La₂TaRh₃As₄ in P-4m2 / DFT (r2SCAN) / La 5d PDOS at EF (states/eV/La atom): 0.26 / La 4f PDOS at EF (states/eV/La atom): 0.056 / Ta 5d PDOS at EF (states/eV/Ta atom): 1.17 / Rh 4d PDOS at EF (states/eV/Rh atom): 0.39 / As 4s PDOS at EF (states/eV/As atom): 0.041 / As 4p PDOS at EF (states/eV/As atom): 0.14
KV(SO4)2 in R-3 / r2SCAN+U / μ_0M_s: 0.15 T
ZnGaAl14 in Amm2 / DFT (r2SCAN) / second-order elastic constant C11: 139 GPa / second-order elastic constant C12: 61.1 GPa / second-order elastic constant C13: 60.7 GPa / second-order elastic constant C22: 145 GPa / second-order elastic constant C23: 66.1 GPa / second-order elastic constant C33: 141 GPa
Hf3Ga3Al2 in Cmcm / DFT (r2SCAN) / computed VBM–CBM gap: 0.0 eV
ScPt2Sn in Fm-3m / DFT (r2SCAN) / cell volume per atom: 18 Å³/atom [observed: volume = 17.28 Å³/atom (diffraction)]
Ti₃OCl₇ in Cm / r2SCAN+U+rVV10 / E_f: -2.1 eV per atom
TbRuGa₃ in Pm-3m / DFT (r2SCAN) / ε″ (interband, 3 eV): 15 / ε″ (interband, 5 eV): 10
C30H22Fe2N4O4 in P-1 / r2SCAN+rVV10 / effective electron mass at 2° to the [10−1] direction: 4.0 m0 / effective electron mass along a direction 11° from [010]: 34 m0
Pb₂SnAs₂S₆ in P-3 / r2SCAN+rVV10 / unsigned quadrupole coupling constant (QCC) of As: 140 MHz / highest As NQR frequency: 70.1 MHz / principal component of the electric field gradient at the sulfur site: 13.8 ×10²¹ V/m² / EFG asymmetry parameter η at the S site: 0.45 / unsigned quadrupole coupling constant (QCC) of S: 23.1 MHz / highest S NQR frequency: 11.9 MHz
MnPtF₆ in R-3 / r2SCAN+U / second-order elastic constant C11: 48.5 GPa / second-order elastic constant C12: 3.8 GPa / second-order elastic constant C13: 30.2 GPa / second-order elastic constant C33: 74.0 GPa / second-order elastic constant C44: 39.0 GPa / second-order elastic constant C14: -18.0 GPa
AgCrOF₄ in P-1 / r2SCAN+U / bulk modulus K: 60 GPa
Y₃NiPt₈ in Cm / DFT (r2SCAN) / density of states at the Fermi energy including spin-orbit interaction: 0.62 per eV per atom / SOC-corrected cohesive energy: 5.73 eV per atom
SnSbO₂Br in Cmcm / DFT (r2SCAN) / average Bader charge of Sn: 1.41 e / average Bader charge of Sb: 1.91 e / average Bader charge of O: -1.31 e / average Bader charge of Br: -0.70 e
Nd₃Pt₄ in R-3 / DFT (r2SCAN) / bulk modulus K: 110 GPa
VRu3Si2 in P4/mmm / DFT (r2SCAN) / abs. cross section per particle volume (small sphere in water, 400–700 nm): 7.7 μm²/μm³ / abs. cross section per particle volume (small sphere in water, 700–1350 nm): 4.8 μm²/μm³
Ta₃FeB₇ in Cmcm / DFT (r2SCAN) / average Bader charge of Ta: 1.55 e / average Bader charge of Fe: 0.32 e / average Bader charge of B: -0.71 e